Calculated properties

Crystal  Space group  Method  Remark  Formation energy [eV per atom]  expt.
Co2MgAsP  I4mm  AM05  doubtful: it includes the strain energy of another functional's geometry  -0.50  -
ZnCaBaP2  Cmc21  HSE06  doubtful: it includes the strain energy of another functional's geometry  -1.08  -
Sn2Ge3STe4  C2/m  rMS-RPBEl  doubtful: it includes the strain energy of another functional's geometry  -0.11  -
GaNa2H5  P4/mmm  SCAN  -  -0.03  -
CuAuO2  R-3m  PBEsol  -  -0.03  -
Pd2Ga  I4/mcm  mBEEF  -  -0.60  Pd2Ga (Pnma): formation enthalpy = -193 kJ/mol, or -0.667 eV per atom (give or take 0.021, by high-temperature direct synthesis calorimetry)
HfCd4SiO8  P2/m  SevenNet-l3i5+D3(BJ) (machine-learned potential)  -  -1.91  -
TiWN  P4/nmm  rVV10  -  -1.02  -
Ag3Ba2Se2S2  I4/mmm  HSE06  doubtful: it includes the strain energy of another functional's geometry  -1.05  -
Mn4TaTi  F-43m  SOGGA  -  -0.29  -
PtNiNb6  Pm-3  PBEsol  -  -0.25  -
Bi2In2Ca  P63/mmc  HSE06  -  -0.39  -
Ga5As4Sb  R-3m  PBEsol  -  -0.04  -
Cs2K2HfSe4  C222  PBEsol  -  -1.21  -
Ti6Hf2SiGe3  C2  PBEsol  -  -0.65  -
Cs3MnO4  I-42m  r2SCAN  doubtful: two programs disagree under PBEsol  -1.83  -